Calculated properties

formula, space group, case, theory, mean atomic volume [Å3/atom], measured
SrMg2O3, C2/m, -, DFT-r2SCAN, 12.7, -
BiSnTe3, P-31m, -, r²SCAN+rVV10, 36.1, -
Ge3LaSc2, Pnma, -, DFT-r2SCAN, 22.0, -
ZrTi2C, Cmcm, -, DFT-r2SCAN, 15.6, -
MnPtSi2, P21/m, -, DFT-PBEsol, 13.2, -
Bi5ScSn3, P4/nmm, -, r²SCAN+rVV10, 29.6, -
Co2FeGa2Ge, Cmmm, -, revTPSS, 13.8, -
Co3IrS8Zn2, R-3m, -, DFT-r2SCAN, 16.3, -
AsFeO4, C2221, -, r²SCAN+U+rVV10, 14.8, AsFeO4 (P21/c): volume 12.36 Å³/atom (diffraction)
Si5Sr3Tm2, Cmcm, -, DFT-r2SCAN, 26.9, -
AsBMg4Se4, Cmc21, non-spin-polarized, r²SCAN+rVV10, 19.2, -
Cu6Mo, P3, -, DFT-r2SCAN, 12.1, -